DFT results

| crystal | symmetry | case | method | result | experimental value |
|---|---|---|---|---|---|
| Ba2TiSnO6 | No. 123 | +2% (001) biaxial strain | r²SCAN | a-axis lattice constant 4.156 Å; c 8.013 Å; volumetric mass density 6.447 g/cm³; average nearest-neighbor distance 2.187 Å; shortest center-to-vertex distance in the Ti coordination polyhedron 1.932 Å; largest Ti–ligand distance in the first coordination shell 2.078 Å | - |
| Mn2SeTe | No. 166 | - | GGA-PBEsol | a-axis lattice constant 3.860 Å; c 18.96 Å; volumetric mass density 6.445 g/cm³; average nearest-neighbor distance 2.684 Å; shortest center-to-vertex distance in the Se coordination polyhedron 2.633 Å; largest Se–ligand distance in the first coordination shell 2.633 Å | - |
| Ag2InSn | No. 156 | +2% (0001) biaxial strain | GGA-PBEsol | a-axis lattice constant 3.325 Å; c 17.84 Å; volumetric mass density 8.736 g/cm³; average nearest-neighbor distance 2.888 Å; shortest center-to-vertex distance in the Sn coordination polyhedron 2.915 Å; largest Sn–ligand distance in the first coordination shell 3.325 Å | - |
| TiNb2N3 | No. 123 | - | GGA-PBEsol | a-axis lattice constant 3.062 Å; c 12.97 Å; volumetric mass density 7.527 g/cm³; average nearest-neighbor distance 2.140 Å; shortest center-to-vertex distance in the Ti coordination polyhedron 2.127 Å; largest Ti–ligand distance in the first coordination shell 2.166 Å | - |
| Co21B6Ge2 | No. 225 | - | GGA-PBE | a-axis lattice constant 10.44 Å | a = 10.499 Å (Cr23C6 type (tau)) |
| BaSrHf2O6 | No. 123 | +1.5% (001) biaxial strain | r²SCAN | a-axis lattice constant 4.196 Å; c 8.212 Å; volumetric mass density 7.784 g/cm³; average nearest-neighbor distance 2.242 Å; shortest center-to-vertex distance in the O coordination polyhedron 2.027 Å; largest O–ligand distance in the first coordination shell 2.098 Å | - |
| TbNi4Si | No. 65 | +1% (001) biaxial strain | GGA-PBE | a-axis lattice constant 5.127 Å; b-axis lattice constant 8.257 Å; c 3.930 Å; volumetric mass density 8.420 g/cm³; average nearest-neighbor distance 2.459 Å; shortest center-to-vertex distance in the Si coordination polyhedron 2.356 Å | TbNi4Si (Cmmm): a = 5.058, b = 8.213, c = 3.948 Å (298 K, powder X-ray diffraction, on the paper's own axes) |
| V3Si4As2 | No. 21 | - | GGA-PBEsol | a-axis lattice constant 4.608 Å; b-axis lattice constant 7.974 Å; c 6.452 Å; volumetric mass density 5.814 g/cm³; average nearest-neighbor distance 2.480 Å | - |
| Sr2NbWO6 | No. 83 | under 8 GPa pressure | r²SCAN | a-axis lattice constant 5.591 Å; c 3.974 Å; volumetric mass density 7.325 g/cm³; average nearest-neighbor distance 2.120 Å | - |
| Ge3Si2C3 | No. 156 | - | GGA-PBE | a-axis lattice constant 3.299 Å; c 11.78 Å; volumetric mass density 4.635 g/cm³; average nearest-neighbor distance 1.962 Å | - |
| BaSrZr2S6 | No. 187 | - | GGA-PBEsol | a-axis lattice constant 6.714 Å; c 6.137 Å; volumetric mass density 4.157 g/cm³; average nearest-neighbor distance 2.702 Å | - |
| La3Sc2N5 | No. 12 | under 6 GPa pressure | GGA-PBEsol | a-axis lattice constant 11.66 Å; b-axis lattice constant 3.416 Å; c 8.488 Å; volumetric mass density 6.525 g/cm³; average nearest-neighbor distance 2.322 Å; shortest center-to-vertex distance in the Sc coordination polyhedron 2.214 Å | - |
| TaNb2WC4 | Pmm2 | +3% biaxial strain in the (001) plane | GGA-PBEsol | a-axis lattice constant 2.935 Å; b-axis lattice constant 3.074 Å; c 10.19 Å; volumetric mass density 10.82 g/cm³; average nearest-neighbor distance 2.254 Å; shortest center-to-vertex distance in the C coordination polyhedron 2.195 Å | - |
| VW | Cmmm | -3% biaxial strain in the (001) plane | GGA-PBE | a-axis lattice constant 3.005 Å; b-axis lattice constant 4.317 Å; c 4.443 Å; volumetric mass density 13.53 g/cm³; average nearest-neighbor distance 2.630 Å; shortest center-to-vertex distance in the W coordination polyhedron 2.630 Å | - |
| SnGeSi4N8 | No. 6 | +1% (001) biaxial strain | GGA-PBE | a-axis lattice constant 7.957 Å; b-axis lattice constant 3.065 Å; c 7.988 Å; volumetric mass density 4.085 g/cm³; average nearest-neighbor distance 1.772 Å; shortest center-to-vertex distance in the Ge coordination polyhedron 1.876 Å | - |
| Na4LiF5 | No. 139 | -1% (001) biaxial strain | GGA-PBE | a-axis lattice constant 3.240 Å; c 22.94 Å; volumetric mass density 2.674 g/cm³; average nearest-neighbor distance 2.211 Å; shortest center-to-vertex distance in the Li coordination polyhedron 2.122 Å; largest Li–ligand distance in the first coordination shell 2.291 Å | - |
| TaMoS3Te | No. 156 | - | PBE+D3(BJ) | a-axis lattice constant 3.313 Å; c 12.33 Å; volumetric mass density 7.097 g/cm³; average nearest-neighbor distance 2.488 Å | - |
| hessite (silver(I) telluride) | - | -3% (010) biaxial strain | GGA-PBEsol | a-axis lattice constant 7.598 Å; b-axis lattice constant 4.572 Å; c 8.715 Å; volumetric mass density 8.921 g/cm³; average nearest-neighbor distance 2.758 Å; shortest center-to-vertex distance in the Ag coordination polyhedron 2.750 Å | Ag2Te (monoclinic beta phase, P21/c): a = 8.162, b = 4.467, c = 8.973 Å (P21/c setting, on the paper's own axes); unstrained Ag2Te (hessite, P21/c): density 8.5 g/cm³ |
| Pb6S3Se2Te | No. 10 | - | GGA-PBEsol | a-axis lattice constant 7.430 Å; b-axis lattice constant 4.293 Å; c 10.52 Å; volumetric mass density 8.043 g/cm³; average nearest-neighbor distance 3.012 Å; lattice parameter β (conventional cell) 90.06 deg | - |
| In2GeGa2Te5 | No. 160 | -0.5% (0001) biaxial strain | GGA-PBEsol | a-axis lattice constant 4.219 Å; c 51.59 Å; volumetric mass density 6.763 g/cm³; average nearest-neighbor distance 2.957 Å; shortest center-to-vertex distance in the Te coordination polyhedron 2.878 Å; largest Te–ligand distance in the first coordination shell 3.083 Å | - |
| Ge2BiSb3Te8 | No. 8 | [010] axis strained uniaxially by -3% | GGA-PBEsol | a-axis lattice constant 26.57 Å; b-axis lattice constant 4.122 Å; c 7.468 Å; volumetric mass density 7.111 g/cm³; average nearest-neighbor distance 2.956 Å; shortest center-to-vertex distance in the Sb coordination polyhedron 2.971 Å | - |
| ScInAl2N4 | I-4 | -3% biaxial strain in the (001) plane | GGA-PBEsol | a-axis lattice constant 4.546 Å; c 9.433 Å; volumetric mass density 4.595 g/cm³; average nearest-neighbor distance 1.945 Å; shortest center-to-vertex distance in the In coordination polyhedron 2.141 Å; largest In–ligand distance in the first coordination shell 2.141 Å | - |
| CoNi3Si8 | No. 221 | - | GGA-PBEsol | a-axis lattice constant 5.356 Å; volumetric mass density 4.969 g/cm³; average nearest-neighbor distance 2.308 Å; shortest center-to-vertex distance in the Ni coordination polyhedron 2.325 Å; largest Ni–ligand distance in the first coordination shell 2.325 Å | - |
| InGaSb2 | No. 156 | [11-20] axis strained uniaxially by +1% | GGA-PBEsol | a-axis lattice constant 4.452 Å; c 7.343 Å; volumetric mass density 5.601 g/cm³; average nearest-neighbor distance 2.699 Å; shortest center-to-vertex distance in the Sb coordination polyhedron 2.659 Å; largest Sb–ligand distance in the first coordination shell 2.824 Å | - |
| W3Mo2Si10 | No. 12 | - | GGA-PBEsol | a-axis lattice constant 8.449 Å; b-axis lattice constant 3.199 Å; c 15.00 Å; volumetric mass density 8.498 g/cm³; average nearest-neighbor distance 2.590 Å; lattice parameter β (conventional cell) 99.16 deg | - |
| C14 TiMn2 | - | -1.5% (0001) biaxial strain | r²SCAN | a-axis lattice constant 4.629 Å; c 7.884 Å; volumetric mass density 7.163 g/cm³; average nearest-neighbor distance 2.429 Å; shortest center-to-vertex distance in the Ti coordination polyhedron 2.718 Å; largest Ti–ligand distance in the first coordination shell 2.944 Å | unstrained TiMn2 (MgZn2 type (C14), P63/mmc): a = 4.826, c = 7.924 Å |
| Sn2SiGe3 | No. 156 | +2% (0001) biaxial strain | GGA-PBEsol | a-axis lattice constant 4.272 Å; c 10.20 Å; volumetric mass density 4.982 g/cm³; average nearest-neighbor distance 2.542 Å; shortest center-to-vertex distance in the Sn coordination polyhedron 2.627 Å; largest Sn–ligand distance in the first coordination shell 2.656 Å | - |
| Ge2N2O | No. 36 | +0.8% (001) biaxial strain | GGA-PBEsol | a-axis lattice constant 9.414 Å; b-axis lattice constant 5.830 Å; c 5.118 Å; volumetric mass density 4.475 g/cm³; largest Ge–ligand distance in the first coordination shell 1.840 Å; out-of-plane strain normal to (001) -0.168 % | Ge2N2O (Cmc21): a = 9.312, b = 5.755, c = 5.105 Å (time-of-flight neutron diffraction, on the paper's own axes) |
| ScTaO4 | P-4m2 | - | r²SCAN | a-axis lattice constant 3.497 Å; c 5.189 Å; volumetric mass density 7.587 g/cm³; average nearest-neighbor distance 2.017 Å; shortest Ta–X distance (X any atom) 1.978 Å | - |
| Na3FeO4 (sodium ferrate(V)) | No. 31 | - | LDA | a-axis lattice constant 8.816 Å; b-axis lattice constant 4.643 Å; c 4.637 Å; volumetric mass density 3.304 g/cm³; average nearest-neighbor distance 1.917 Å; shortest center-to-vertex distance in the O coordination polyhedron 1.687 Å | - |
| BaCoSO | Cmcm | +1% biaxial strain in the (100) plane | GGA-PBE | a-axis lattice constant 3.948 Å; b-axis lattice constant 12.82 Å; c 6.196 Å; volumetric mass density 5.175 g/cm³; average nearest-neighbor distance 2.273 Å; shortest center-to-vertex distance in the Ba coordination polyhedron 2.932 Å | BaCoSO (Cmcm): a = 3.988, b = 12.755, c = 6.107 Å (X-ray powder diffraction, on the paper's own axes) |
| YAgCoF6 | P321 | - | PBE+U | a-axis lattice constant 9.680 Å; c 5.042 Å | - |